Calculated properties

At the DD-r2SCANH+SOC level, Ca2RbCl5 (Immm, no. 71) (strained +3.6% in shear between [010] and [100]) shows a computed minimum direct band gap of 8.056 eV.
At the DD-PBE0+SOC level, magnesium orthostannate (Cmc21, no. 36) shows a computed minimum direct band gap of 5.503 eV.
According to hybrid DFT (HSE06), HgCd4SeTe4 (I-4, no. 82) (uniaxially strained by +1.2% along [110]) has a computed minimum direct band gap of 1.114 eV, an energy relative to the unstrained structure of 0.531 meV per atom and a uniaxial stress (tension positive) of 0.421 GPa.
At the DSH level, Ga3Al3InP4Sb3 (Cm, no. 8) (+3% (001) biaxial strain) shows a computed minimum direct band gap of 1.054 eV.
According to vdW-DF3-opt1, BiIn2SbS2 (Cm, no. 8) (uniaxially strained by -3% along [010]) has a computed minimum direct band gap of 0.550 eV.
At the DFT (PBEsol) level, AlGa4In2P7 (Imm2, no. 44) (uniaxially strained by -2% along [100]) shows a computed minimum direct band gap of 1.219 eV.
At the DD-r2SCANH level, 1T-tin diselenide shows a computed minimum direct band gap of 2.004 eV. Experiment gives it a smallest direct gap of 1.62 eV (optical measurement).
At the M05-2X level, Sb3InSe2S2Te2 (Cm) (on the lattice of Sb3GaSe2S2Te2) shows a computed minimum direct band gap of 2.667 eV.
According to r2SCAN0, BiSb3Se4Te2 (Cm, no. 8) has a computed minimum direct band gap of 1.132 eV.
At the DFT (r2SCAN) level, magnesium metagermanate (R32, no. 155) (cell parameters taken from MgSiO3) shows a computed minimum direct band gap of 4.965 eV. Measurements on unstrained MgGeO3 (Pbca) find an optical gap of 5.68 eV (polycrystal, 295 K, diffuse reflectance).
At the TASK level, Na2LiInBr2Cl4 (P1) shows a computed minimum direct band gap of 4.894 eV.
According to HISS, Ga7P2As3Sb2 (R3m, no. 160) has a computed minimum direct band gap of 0.598 eV.
At the hybrid DFT (HSE06) level, Cd2SSe (P-4m2, no. 115) shows a computed minimum direct band gap of 1.700 eV.
At the hybrid DFT (HSE06) level, Cs2LiAuF6 (I4/mmm) shows a computed minimum direct band gap of 3.884 eV.
According to DFT (PBEsol), zinc-blende ZnTe (uniaxial [111] strain of +1.6%, laterally clamped) has a computed minimum direct band gap of 1.122 eV. In the lab, unstrained ZnTe (cubic, F-43m) shows a band gap of 2.26 eV (300 K).
According to SCAN0, Al2YSc3N6 (P-3m1, no. 164) has a computed minimum direct band gap of 3.150 eV.
At the LDA (VWN) level, HfMgN2 (R-3m, no. 166) (uniaxially strained by -0.5% along [0001]) shows a computed minimum direct band gap of 2.218 eV.
According to DFT (LDA), SnZn2SiN4 (I-4, no. 82) has a computed minimum direct band gap of 2.064 eV.
According to hybrid DFT (HSE06), RbNaMgO2 (C2/c) (+1.5% biaxial strain in the (001) plane) has a computed minimum direct band gap of 4.109 eV, an energy relative to the unstrained structure of 1.980 meV per atom and a mean in-plane stress σ∥ (positive = tensile) of 1.382 GPa.
According to evGW0@r2SCAN, AlB2PAs2 (Imm2, no. 44) has a computed minimum direct band gap of 2.110 eV.
At the EV93 level, barium gallate (I41/a, no. 88) shows a computed minimum direct band gap of 2.215 eV.
At the B1WC level, Ga2Se2Te (I41md, no. 109) (+4.5% (100) biaxial strain) shows a computed minimum direct band gap of 2.116 eV.
At the hybrid DFT (HSE06) level, AuCuF6 (R-3) (+1.5% shear strain between [0001] and [11-20]) (remark: doubtful) shows a computed minimum direct band gap of 0.773 eV.
At the hybrid DFT (HSE06) level, Al2GaP2Sb (I-4m2, no. 119) (+1% (001) biaxial strain) shows a computed minimum direct band gap of 1.773 eV.